Calculated properties

Within DFT-PBEsol, HfMnAu6 (space group C2/m) (uniaxial ε_[010] = +3.6%, ε⊥ = 0) is found to have a mean density of states in a window of roughly ±0.2 eV centred on EF of 0.418 states/eV per atom, a spin polarization around the Fermi energy of -12.15 %, a maximum atom-resolved spin moment of 4.173 Bohr magnetons, an E_strained − E_unstrained of 12.64 meV atom⁻¹ and a uniaxial stress σ (positive in tension) of 6.331 GPa.
Within SevenNet-0 (machine-learned potential), Ge6Si5C3 (space group Cm) ([001] axis strained uniaxially by -1%) (remark: doubtful: it relaxed to a cell whose proportions differ from the given one's by over 8%) is found to have an E_strained − E_unstrained of 0.399 meV atom⁻¹ and a uniaxial stress σ (positive in tension) of -0.774 GPa.
Within vdW-DF-cx, TiMn2Pt (space group P4/mmm) (parallel spins) is found to have a magnetic moment per atom of 0.98 Bohr magnetons per atom.
Within PET-OMAD-S (machine-learned potential), TiMoSeTe3 (space group P-6m2) (remark: doubtful: it includes the strain energy of another functional's geometry) is found to have a formation energy per atom of -0.53 eV per atom.
Ba3Pd2P4 (space group C2/m) was studied in DFT (r2SCAN) (remark: doubtful), where its mean density of states in a window of roughly ±0.2 eV centred on EF equals 0.235 states/eV per atom.
Y4CSn2 (space group I4/mmm) was studied in DFT-PBEsol (remark: without LO-TO splitting), where its maximum zone-center phonon frequency (no LO-TO splitting) equals 480 1/cm.
Within SevenNet-l3i5 (machine-learned potential), WAg12 (space group Im-3) is found to have a lowest zone-center optical phonon frequency (negative if imaginary) of 27.18 1/cm.
Na2MnSnSe4 (space group I-4) ([001] axis strained uniaxially by -2.4%) was studied in hybrid DFT (HSE06), where its computed band gap Eg equals 2.12 eV.
NbF4 (niobium tetrafluoride) (space group I4/mmm) ((001)-plane biaxial strain: +1%) was studied in r2SCAN+D3(BJ), where its lattice parameter a equals 4.115 Å, its c lattice constant equals 7.910 Å, its calculated density equals 4.187 g/cc, its avg. NN distance rNN equals 1.946 Å, its shortest Nb–X distance (X in the first shell) equals 1.871 Å and its longest Nb bond length in the first coordination shell equals 2.058 Å. In experiments on unstrained NbF4 (I4/mmm), the density is 4.13 g/cm³ (powder, calculated from measured cell, X-ray diffraction). In experiments on unstrained NbF4 (SnF4 type, I4/mmm), a = 4.083 Å.
Within PET-OMat-S (machine-learned potential), Ti3Ru4Ni2Al3 (space group P-3m1) (P-3m1 order with 67% unlike pairs) is found to have a G_VRH of 97.38 GPa, a Hill Young's modulus EH of 250.2 GPa, an elastic constant C11 of 328.7 GPa, an elastic constant C12 of 129.1 GPa, an elastic constant C13 of 121.7 GPa and an elastic constant C33 of 340.0 GPa.
Within MGGAC, PbGe3 (space group P-4m2) ((110)-plane biaxial strain: +1%) is found to have a mean density of states in a window of roughly ±0.2 eV centred on EF of 0.024 states/eV per atom.
Within MACE-MPA-0 (machine-learned potential), Zn6SSe4Te (space group P3m1) is found to have a formation energy per atom of -0.68 eV per atom.
Within PET-OMAD-S (machine-learned potential), Pb2MgSn2S5 (space group R-3m) is found to have a bulk elastic modulus of 59 GPa.
LuScH2ClI3 (space group P3m1) was studied in rVV10, where its formation energy per atom equals -1.41 eV per atom.
Within DFT (LDA), NaAg2AlCl6 (space group R3) (remark: doubtful: it includes the strain energy of another functional's geometry) is found to have a formation energy per atom of -1.34 eV per atom.
Sr2RuS4 (space group I4/mmm) (at 2 GPa) was studied in vdW-DF-cx, where its mean density of states in a window of roughly ±0.2 eV centred on EF equals 0.669 states/eV per atom.
KCdCO3F (space group P-6m2) (at 3 GPa) was studied in HSE06@PBE, where its computed band gap Eg equals 3.97 eV. In the lab, KCdCO3F (P-6m2) at ambient pressure shows an optical gap of 5.11 eV (powder, diffuse reflectance).
Within DFT-PBEsol, NaSbTe2 (space group C2/c) is found to have an average Te-site bond length (6 nearest neighbors) of 3.143 Å.
Ba4Si3O10 (space group I4/mmm) was studied in DFT (r2SCAN), where its electron band mass equals 0.45 m_0.
Sn7Ge6Si (space group R3m) was studied in DFT (LDA) (remark: doubtful: it includes the strain energy of another functional's geometry), where its formation energy per atom equals 0.06 eV per atom.
La3Ni2S6 (space group I4/mmm) (under biaxial strain of +2.4% in the (001) plane, other dimensions fixed) was studied in PET-OMat-S (machine-learned potential), where its E_strained − E_unstrained equals 13.31 meV atom⁻¹ and its half-trace of the in-plane stress tensor (compression negative) equals 3.890 GPa.
Al2Ga2S5Se (space group C2) (+1.5% biaxial strain in the (001) plane, other dimensions held) was studied in DFT-PBEsol, where its hole effective mass mh* harmonically averaged over directions equals 0.630 m_0 and its half-trace of the in-plane stress tensor (compression negative) equals 3.246 GPa.
Within DFT (r2SCAN), CsVCl3 (cesium vanadium trichloride) (space group P63/mmc) ((0001)-plane biaxial strain: +1%) (remark: doubtful: the run may have ended in a false, metastable or unconverged electronic or spin state) is found to have a lattice parameter a of 7.412 Å, a c lattice constant of 5.753 Å, a calculated density of 3.521 g/cc, an avg. NN distance rNN of 2.704 Å, a shortest Cl–X distance (X in the first shell) of 2.463 Å and a longest Cl bond length in the first coordination shell of 2.463 Å. Measurements on unstrained CsVCl3 (hexagonal, CsNiCl3 type, P63/mmc) find a = 7.23, c = 6.03 Å.
Within PBEsol+DMFT, Ir4PdNi (space group Amm2) is found to have a computed band gap Eg of 0.00 eV.